DFT results

Formula	Symmetry	System	Functional	Calculated band gap E<sub>g</sub> [eV]	experiment
TiNbC2	R-3m	(11-20) surface, 9.3 Å film	r2SCAN	0.00	-
triclinic As2 Ga1 In5 P4	#1	-	PBE+D3	0.48	-
rhombohedral ordered GaTe<sub>0.5</sub>Se<sub>0.5</sub>	#160	two-dimensional (2D) nanosheet, 2 layers	PBE+D3(BJ)	0.94	GaTe0.5Se0.5 (alloy, monoclinic, C2/m): band gap = 1.8 eV (nanostructure, photoluminescence)
tetragonal Ga1 Ni6 Si1	#123	-	PBEsol	0.00	-
chalcopyrite ZnSnAs<sub>2</sub>	-	(110) surface, 8.3 Å film	HSE06	1.02	bulk ZnSnAs2 (I-42d): band gap = 0.7 eV
In2GaAlN4	Cm	-	PBEsol	0.64	-
1T-HfSe<sub>2</sub>	-	two-dimensional (2D) nanosheet, 2 layers	HSE06	1.10	bulk HfSe2 (CdI2 type, P-3m1): band gap = 1.13 eV (indirect, optical absorption)
trigonal Br1 I1 Pb1	#156	two-dimensional (2D) nanosheet, 1 layer	GLLB-SC	4.68	-
rhombohedral Ge1 S1	#160	(11-20) surface, 5.6 Å film	PBEsol	0.53	bulk Ge1 S1 (Pnma): band gap = 1.8 eV (300 K)
orthorhombic Ge1 Ni1 Ru3 Si1	#31	-	PBEsol	0.00	-
MgCd2Te3	P3m1	(11-20) surface, 4.6 Å film	PBE	2.22	-
α-quartz GeO2	P3221	-	HSE06@PBE	5.05	band gap = 6.6 eV (hexagonal, quartz type)
ZrSSe	P3m1	sheet, 2 layers	PBE+D3(BJ)	0.52	ZrSSe (P-3m1): band gap = 1.46 eV (single crystal, n-type, approximate)
tetragonal ordered Ge<sub>0.5</sub>Si<sub>0.5</sub>O<sub>2</sub>	#109	(110) surface, 6.5 Å film	HSE06	4.83	-
orthorhombic Mo1 Nb1 Se8 W2	#25	-	LDA	0.00	-
tetragonal Ba1 Nb2 O6 Sr1	#123	-	PBE	0.00	-